{"formula": "ordered BaZr0.5Ti0.5O3", "sg": "#123", "case": "under biaxial strain of +2% in the (100) plane", "xc": "PET-OMat-S+D3(BJ) (machine-learned potential)", "volume [Å³ per atom]": 14.3}
{"formula": "GeScSbSe4", "sg": "#119", "case": "[001] axis strained uniaxially by -1.2%", "xc": "PET-OMat-S (machine-learned potential)", "volume [Å³ per atom]": 25.0}
{"formula": "TaNbS8", "sg": "P422", "xc": "DFT-PBE", "density of states within about 0.2 eV of the Fermi level [states/eV per atom]": 0.245}
{"formula": "ordered ZnS0.25Se0.25Te0.5", "sg": "#160", "xc": "DFT-PBE", "mean electron effective mass [electron masses]": 0.09}
{"formula": "La2TiScO6", "sg": "#123", "xc": "CHGNet 0.3.0 (machine-learned potential)", "volume [Å³ per atom]": 13.0}
{"formula": "GaBP2", "sg": "P3m1", "case": "-0.5% biaxial strain in the (0001) plane", "xc": "PET-OMat-S (machine-learned potential)", "energy relative to the unstrained cell [meV/atom]": 0.540, "mean in-plane stress, positive in tension [GPa]": -1.121}
{"formula": "TiSiO4", "sg": "Cmmm", "case": "-2.25% biaxial strain in the (010) plane, other dimensions held", "xc": "rigid-ion Morse (force field)", "energy relative to the unstrained cell [meV/atom]": 22.84, "mean in-plane stress, positive in tension [GPa]": -18.34}
{"formula": "rock-salt SnS", "sg": "Fm-3m", "xc": "DFT-r2SCAN", "shear modulus (Hill average) [GPa]": 34.21, "Young's modulus (Hill average) [GPa]": 86.52, "elastic constant C11 [GPa]": 149.4, "elastic constant C12 [GPa]": 17.11, "elastic constant C44 [GPa]": 21.27, "Poisson's ratio (Hill average)": 0.264, "experiment": "SnS (Pnma): shear modulus = 23.1 GPa (at room temperature, from the speeds of sound, on a sintered polycrystal), Young's modulus = 39.6 GPa (ultrasonic pulse echo), Poisson's ratio = 0.251 (polycrystal, 97% dense, ultrasonic longitudinal and transverse speeds)"}
{"formula": "AlB2N2P", "sg": "Cm", "xc": "rVV10", "hole mass (harmonic mean over directions) [m_e]": 1.287}
{"formula": "CoPd2NiGe4", "sg": "#6", "xc": "MACE-MPA-0 (machine-learned potential)", "bulk modulus [GPa]": 125}
{"formula": "Pd2Si", "sg": "#225", "xc": "DFT-PBEsol", "lowest optical phonon at the zone centre (negative if imaginary) [cm⁻¹]": 192.9}
{"formula": "ZrSiC2", "sg": "#186", "xc": "DFT-PBEsol", "remark": "without LO-TO splitting", "highest zone-center phonon frequency [cm⁻¹]": 799}
{"formula": "Ag3Zn3Sn2", "sg": "#25", "xc": "DFT-PBE", "density of states within about 0.2 eV of the Fermi level [states/eV per atom]": 0.294}
{"formula": "ordered Hf0.25Zr0.25Ti0.5O2", "sg": "#12", "case": "under biaxial strain of -1% in the (100) plane", "xc": "DFT-r2SCAN", "mean electron effective mass [electron masses]": 0.94}
{"formula": "La3CrGeSi", "sg": "#62", "xc": "DFT-PBE", "lattice constant a [Å]": 12.23, "lattice constant b [Å]": 4.429, "lattice constant c [Å]": 11.90}
{"formula": "W2MoN3", "sg": "#44", "xc": "SevenNet-0 (machine-learned potential)", "lowest optical phonon at the zone centre (negative if imaginary) [cm⁻¹]": 64.35}
{"formula": "B2 MgAu", "sg": "Pm-3m", "xc": "DFT-PBEsol", "lattice constant a [Å]": 3.259, "density [g/cm³]": 10.62, "mean distance to the nearest neighbour [Å]": 2.822, "experiment": "a = 3.259 Å (CsCl type)"}
{"formula": "NiSnSb2", "sg": "#160", "xc": "DFT-PBEsol", "volume [Å³ per atom]": 27.6}
{"formula": "FeNbSe4", "sg": "#187", "case": "under biaxial strain of -2.4% in the (0001) plane", "xc": "DFT-r2SCAN", "density of states within about 0.2 eV of the Fermi level [states/eV per atom]": 0.540, "spin polarisation near the Fermi level [%]": 17.06, "largest spin moment on one atom [μB]": 2.347}
{"formula": "TiW", "sg": "#65", "case": "[001] axis strained uniaxially by +1.2%", "xc": "PET-MAD-S 1.6 (machine-learned potential)", "volume [Å³ per atom]": 16.2}
{"formula": "CdZnSe2", "sg": "P63mc", "case": "+3% biaxial strain in the (0001) plane, other dimensions held", "xc": "PET-OMat-S (machine-learned potential)", "lowest optical phonon at the zone centre (negative if imaginary) [cm⁻¹]": 32.96}
{"formula": "ordered In0.5Ga0.5S0.5Se0.5", "sg": "#187", "xc": "PBE+D3(BJ)", "formation energy [eV per atom]": -0.54}
{"formula": "marcasite FeS2", "sg": "Pnnm", "case": "-2% biaxial strain in the (001) plane", "xc": "PET-OMAD-S (machine-learned potential)", "lowest optical phonon at the zone centre (negative if imaginary) [cm⁻¹]": 205.0}
{"formula": "TiNiSi2", "sg": "#123", "case": "(001) plane strained biaxially by +3%, remaining dimensions unchanged", "xc": "DFT (LDA)", "remark": "without LO-TO splitting", "highest zone-center phonon frequency [cm⁻¹]": 391}
{"formula": "K2CoPtF6", "sg": "#123", "xc": "DFT-r2SCAN", "remark": "doubtful: a missing or small moment may come from starting with too little spin, or none", "net magnetic moment [μB per atom]": 0.23}
{"formula": "cristobalite-like BPO4", "case": "under biaxial strain of -3% in the (001) plane", "xc": "DFT-PBE", "remark": "without LO-TO splitting", "highest zone-center phonon frequency [cm⁻¹]": 1080}
{"formula": "ordered WS1.25Se0.75", "sg": "#156", "case": "under biaxial strain of -1.5% in the (0001) plane", "xc": "vdW-DF-cx", "hole mass (harmonic mean over directions) [m_e]": 0.959}
{"formula": "ordered Cd0.25Mg0.75S0.625Se0.375", "sg": "#156", "case": "(0001) plane strained biaxially by +3%, remaining dimensions unchanged", "xc": "DFT-PBEsol", "mean distance to the nearest neighbour [Å]": 2.521, "shortest distance from S to its first shell of neighbours [Å]": 2.469, "longest distance from S to its first shell of neighbours [Å]": 2.573}
{"formula": "ordered In0.5GaAl0.5O3", "sg": "#146", "xc": "SevenNet-l3i5 (machine-learned potential)", "shear modulus (Hill average) [GPa]": 81.28, "Young's modulus (Hill average) [GPa]": 213.0, "elastic constant C11 [GPa]": 332.6, "elastic constant C12 [GPa]": 153.7, "elastic constant C13 [GPa]": 107.3, "elastic constant C33 [GPa]": 294.1}
{"formula": "Mg4ZrSnO8", "sg": "#10", "case": "under biaxial strain of +3% in the (001) plane", "xc": "DFT-PBEsol", "energy relative to the unstrained cell [meV/atom]": 15.70, "mean in-plane stress, positive in tension [GPa]": 7.324}
{"formula": "BC2N", "sg": "#17", "case": "under biaxial strain of -0.8% in the (010) plane", "xc": "DFT-PBEsol", "lattice constant a [Å]": 3.553, "lattice constant b [Å]": 3.642, "lattice constant c [Å]": 3.559, "density [g/cm³]": 3.522, "mean distance to the nearest neighbour [Å]": 1.540, "shortest distance from N to its first shell of neighbours [Å]": 1.541}
{"formula": "ordered ZnS0.5Se0.5", "sg": "#156", "case": "[0001] axis strained uniaxially by -2.25%", "xc": "DFT-PBE", "volume [Å³ per atom]": 21.5}